Simulation summary

r2SCAN run on LiMn2P (space group F-43m, cubic) finished: theoretical band gap = 0.0 eV
r2SCAN run on EuGe2Mn2 (space group I4/mmm, tetragonal) finished: theoretical band gap = 0.0 eV
r²SCAN+rVV10 run on Cl5Cs3Na2 (space group P4/mmm, tetragonal) finished: theoretical band gap = 5.0 eV
PBE run on Pd8Pt (space group I4/mmm, tetragonal) finished: theoretical band gap = 0.0 eV
HSE06 run on AsCs2O5V (space group Pma2, orthorhombic) finished: theoretical band gap = 2.9 eV
HSE06 run on LiSbS2 (space group Pna21) finished: theoretical band gap = 1.2 eV
r2SCAN run on CsO2Rb3 (space group R-3m, rhombohedral) finished: theoretical band gap = 0.5 eV
r2SCAN run on FeSb2 (space group Pnnm), no spin finished: theoretical band gap = 0.1 eV; vs experiment: FeSb2 (Pnnm): band gap = 0.03 eV (single crystal, thermally activated resistivity)
r²SCAN+rVV10 run on KPb2S3Tl (space group P-1, triclinic) finished: theoretical band gap = 1.5 eV
HSE06 run on Mg3NP (space group I4/mcm, tetragonal) finished: theoretical band gap = 2.3 eV
HSE06 run on As4Ba2Mn3 (space group Cmmm, orthorhombic) finished: theoretical band gap = 0.3 eV
HSE06 run on double perovskite Br6Cs2CuIn finished: theoretical band gap = 0.5 eV
HSE06 run on As2K4Rb (space group R-3m, rhombohedral) finished: theoretical band gap = 0.4 eV
r²SCAN+U run on Li2O12V5 (space group P1, triclinic) finished: theoretical band gap = 1.1 eV
r2SCAN run on CuF6NaV (space group Pc, monoclinic) finished: theoretical band gap = 0.2 eV
DD-RSH-CAM with spin-orbit coupling run on BiBr6Cs2K (space group I4/m, tetragonal) finished: theoretical band gap = 4.8 eV